Simulation summary

We ran HSE06 hybrid DFT on LaLu(BO3)2 in P-1 and found that its theoretical smallest direct band-gap energy Eg,dir is 7.07 eV.
When Ba₂Zr₅N₈ in Cm is calculated with r2SCAN meta-GGA, the net spin moment is 0.0 μB/atom.
We ran r²SCAN+rVV10 on RhBiSb in P2₁/c and found that its bulk elastic modulus is 107 GPa.
When the (21-30) face of hexagonal YInO₃ in P6₃cm is calculated with r2SCAN meta-GGA, the surface energy is 1.2 J m-2.
When Ti₈Ru₁₃Ge₇ in P-1 is calculated with r2SCAN meta-GGA, the modulus of rigidity is 114 GPa and the elastic modulus is 295 GPa.
When La₈Ni₂₆Br₃ in P2/m is calculated with r2SCAN meta-GGA (remark: the magnetic order is undecided), the net spin moment is 0.2 μB/atom.
We ran RPBE on Er2Os3Ir in P63/mmc and found that its ΔE_N* − ΔE_O* (RPBE) is 0.34 eV.
We ran r2SCAN meta-GGA on Ta₃VSb₁₂O₃₂ in P1 and found that its energy relative to competing phases is 13 meV/atom.
When CuHf₄Ge₄Se₁₂ in R3m is calculated with r²SCAN+D4, the bulk elastic modulus is 34 GPa.
We ran r2SCAN meta-GGA on the (0001) face of NaTh₂Ga₂Ge₂N₂ in P-3m1 and found that its electron work function is 2.7 eV.
When TaNb3N4 in P-6 is calculated with r2SCAN meta-GGA, the D_calc is 9.37 g/cm^3, the energy relative to competing phases is -2 meV/atom, the crystal binding energy relative to isolated atoms is 7.15 eV atom⁻¹ and the N(EF) is 0.11 per eV per atom.
When Nb₂O₅ in I-4 is calculated with r2SCAN meta-GGA, the volume per atom is 14 Å3/atom. In the lab, Nb2O5 (C2/c) shows a volume of 11.91 Å³/atom (diffraction).
We ran r2SCAN meta-GGA on Hf₂Zr₂NbC₄N in P6₃/mmc and found that its formation energy is -1.2 eV atom⁻¹.
We ran r²SCAN+rVV10 on the (001) surface of B2SO6 in C2/m and found that its ionisation energy is 8.7 eV.
When Co₅Pt₄ in Cmcm is calculated with r2SCAN meta-GGA, the modulus of rigidity is 84 GPa and the elastic modulus is 225 GPa.
When orthorhombic LaLuO₃ is calculated with HSE06 hybrid DFT, the optical permittivity ε_opt is 4.06, the min ω_opt(Γ) is 75 1/cm and the highest phonon frequency at Γ with the non-analytical term correction is 632 1/cm.
We ran r²SCANh on LiCa₃GdPd₁₁O₁₆ in Cm and found that its volume per atom is 12 Å3/atom.
We ran r2SCAN meta-GGA on Mg₁₄Rh₆IrCu₂₁ in P1 and found that its modulus of rigidity is 49 GPa and its elastic modulus is 129 GPa.
We ran r2SCAN meta-GGA on CsAlGeO₄ in Pma2 and found that its bulk elastic modulus is 49 GPa.
When Sc3B3NH in R-3m is calculated with r2SCAN meta-GGA, the volume per atom is 10 Å3/atom.
When the (112) face of Ta₂Re in I4/mmm is calculated with r2SCAN meta-GGA, the electron work function is 3.8 eV.
When the (110) face of chalcopyrite ZnGeN₂ is calculated with r2SCAN meta-GGA, the ionisation energy is 6.0 eV.
When Ca₃CdO₄ in I4/mmm is calculated with HSE06 hybrid DFT, the HSE06 minimum same-k energy spacing from the lowest conduction band to the next near the conduction band minimum (up to 5 eV) is 2.09 eV.
We ran r2SCAN meta-GGA on Mn₇Ni₈Al₅ in R3m and found that its site magnetic moment (max.) is 3.69 μ_B, its μ0M is 0.73 T, its abs(P(EF)) is 40 % and its energy advantage of parallel spin alignment over the best alternative arrangement is -44 meV per magnetic atom.
When Al₄GeSe₂ in R-3m is calculated with r2SCAN meta-GGA, the D_calc is 3.28 g/cm^3, the energy relative to competing phases is 136 meV/atom and the crystal binding energy relative to isolated atoms is 3.71 eV atom⁻¹.
We ran r2SCAN meta-GGA on the (01-11) face of SnTe₂ in P-3m1 and found that its electron work function is 5.4 eV.
When TiRu₄Ga₅ in P4/nmm is calculated with r2SCAN meta-GGA, the theoretical energy gap is 0.0 eV.
When ordered Rb₂Te₀.₅Se₀.₅ in P2₁/m is calculated with r²SCAN+rVV10, the volume per atom is 41 Å3/atom.
When ZnGeP₂ in Pna2₁ is calculated with r2SCAN meta-GGA, the formation energy is -0.3 eV atom⁻¹. Measurements on ZnGeP2 (I-42d) find a formation enthalpy of -96.7 kJ/mol.
When MgAl₂O₄ in P3m1 is calculated with r2SCAN meta-GGA, the formation energy is -3.2 eV atom⁻¹. When MgAl2O4 (Fd-3m) is measured, the formation enthalpy is -2306.2 kJ/mol (298 K).
When Pb₂MgSe₃ in Pnma is calculated with r²SCAN+rVV10, the modulus of rigidity is 17 GPa and the elastic modulus is 42 GPa.
We ran r2SCAN meta-GGA on the (11-20) face of Ni₂Ga₂Ge in P3m1 (non-spin-polarized) and found that its surface energy is 1.0 J m-2.